Computed values

At the DFT (r2SCAN) level, Mg36C [P-3m1] (spin polarization neglected) shows a volume of 21.9 Å³ per atom. According to r2SCAN+rVV10, BaSrInNbO6 [F-43m] has a volume of 13.9 Å³ per atom. At the hybrid DFT (HSE06) level, α-AgGaO2 [R-3m] shows a volume of 12.0 Å³ per atom. When AgGaO2 (Pna21) is measured, the volume is 13.59 Å³/atom (293 K, diffraction). According to DFT (r2SCAN), CdZn3S4 [P-43m] has a volume of 20.9 Å³ per atom. According to DFT (r2SCAN), VCrGeC [P-3m1] has a volume of 11.9 Å³ per atom. According to r2SCAN+rVV10, NbTeSe [P2_1/m] has a volume of 24.3 Å³ per atom. According to DFT (r2SCAN), KZrS2 [R-3m] has a volume of 22.5 Å³ per atom. According to DFT (PBEsol), Li6Ag2Sn [R-3m] has a volume of 16.1 Å³ per atom. According to r2SCAN+rVV10, Co3Pt7 [P4/mmm] has a volume of 14.0 Å³ per atom. According to hybrid DFT (HSE06), Cu2GaAlSe4 [I-4] has a volume of 22.1 Å³ per atom. According to DFT (r2SCAN), MnCuAl2 [P4/mmm] has a volume of 13.3 Å³ per atom. According to DFT (r2SCAN), AgHgS [C2/m] has a volume of 24.2 Å³ per atom. At the r2SCANh level, CuGa3As2Se2 [P-4m2] shows a volume of 22.2 Å³ per atom. At the r2SCAN+rVV10 level, D0a NbPt3 shows a volume of 15.5 Å³ per atom. When NbPt3 (P21/m) is measured, the volume is 15.35 Å³/atom (diffraction). According to hybrid DFT (HSE06), MgSc2Te4 [C2/m] has a volume of 29.1 Å³ per atom. According to DFT (r2SCAN), CuHf7Zr8O32 [I-42m] has a volume of 11.1 Å³ per atom. According to r2SCAN+rVV10, La4AgO7 [C2/m] has a volume of 15.6 Å³ per atom. According to DFT (r2SCAN), Ca3RhSn3 [C2/m] has a volume of 26.8 Å³ per atom. At the r2SCAN+rVV10 level, Ba3Sr4O7 [Immm] shows a volume of 18.8 Å³ per atom. According to DFT (r2SCAN), perovskite YScO3 has a volume of 12.2 Å³ per atom. At the HSEsol level, HgIn4Se3 [Pmn2_1] shows a volume of 31.8 Å³ per atom. According to DFT (r2SCAN), Rh2VSn [I4/mmm] has a volume of 15.3 Å³ per atom. In experiments on it, the volume is 15.04 Å³/atom (diffraction). At the DFT (r2SCAN) level, Mn3Co4Ga [R-3m] shows a volume of 11.8 Å³ per atom. At the DFT (r2SCAN) level, hcp Y [P6_3/mmc] shows a volume of 33.7 Å³ per atom. In experiments on it, the volume is 33.18 Å³/atom (diffraction). According to DFT (r2SCAN), BaAuGa2Ge [I4mm] has a volume of 22.7 Å³ per atom. At the DFT (r2SCAN) level, Y2ScNi [Pnma] shows a volume of 24.4 Å³ per atom. At the HSEsol level, SrCu2O2 [I4_1/amd] shows a volume of 14.2 Å³ per atom. According to r2SCAN+rVV10, YGa2 [P6/mmm] has a volume of 20.6 Å³ per atom. In experiments on it, the volume is 21.05 Å³/atom (diffraction). At the rev-vdW-DF2 level, Sb8O(NO3)(PO4)7 [Cm] shows a volume of 13.8 Å³ per atom. According to r2SCAN+rVV10, TaPt4 [I4/m] has a volume of 15.4 Å³ per atom. According to DFT (r2SCAN), BiV47N24 [Cm] has a volume of 10.5 Å³ per atom. According to hybrid DFT (HSE06), Pb(SO3)2 [Pa-3] (spin polarization neglected) has a volume of 15.4 Å³ per atom.